At the GW (G₀W₀@r2SCAN) level, orthorhombic bismuth trisulfide shows a computed minimum direct band gap of 1.908 eV. As measured, Bi2S3 (Pnma) has a smallest direct gap of 1.7 eV (electrodeposited film).

According to HSE06 hybrid DFT, Hg$_4$ZnSSe$_4$ (#160) has a computed minimum direct band gap of 0.153 eV.

According to rSCAN, RbKMgCl$_4$ (#107) has a computed minimum direct band gap of 5.885 eV.

According to DFT-LDA, SrInClBr$_2$ (#11) (+2.4% biaxial strain in the (001) plane) has a computed minimum direct band gap of 2.872 eV.

According to HSE06 hybrid DFT, SrHfO$_3$ (strontium hafnate) (#167) has a computed minimum direct band gap of 5.825 eV. Measurements on SrHfO3 (Pnma) find a band gap of 6.1 eV (film, spectroscopic ellipsometry).

At the MGGAC level, Be$_2$SnZn$_2$Te$_5$ (#44) shows a computed minimum direct band gap of 1.327 eV.

At the SCAN0 level, Ga₂TeSSe (Cc) shows a computed minimum direct band gap of 3.436 eV.

At the PBEsol+D3 level, Cs$_3$LuBrCl$_5$ (#1) shows a computed minimum direct band gap of 4.718 eV.

According to PBEsol+D3, CdI2-type silicon disulfide (+1.5% uniaxial strain along [11-20]) has a computed minimum direct band gap of 1.839 eV.

According to HSE06 hybrid DFT, Sr$_2$Bi$_2$O$_7$ (#74) (-0.5% biaxial strain in the (010) plane) has a computed minimum direct band gap of 1.987 eV, a strain energy of 0.493 meV atom⁻¹ and an average in-plane normal stress (+ tensile, − compressive) of -1.050 GPa.

According to TASK, In$_2$Ga$_2$S$_3$Se (#156) (at 3 GPa) has a computed minimum direct band gap of 2.153 eV.

According to rVV10, BeS (beryllium sulphide) (#164) has a computed minimum direct band gap of 4.673 eV.

According to DD-r2SCANH, Mg$_2$PbSe$_4$ (#121) has a computed minimum direct band gap of 1.920 eV.

According to HSE06 hybrid DFT, Na$_2$Li$_2$SnO$_4$ (#12) has a computed minimum direct band gap of 3.854 eV.

At the M05-2X level, NaAgF$_6$ (#148) (-1% uniaxial strain along [1-100]) shows a computed minimum direct band gap of 7.278 eV.

According to PBE0, Ba$_3$Mg$_3$AsP$_2$H$_3$ (#146) has a computed minimum direct band gap of 3.661 eV.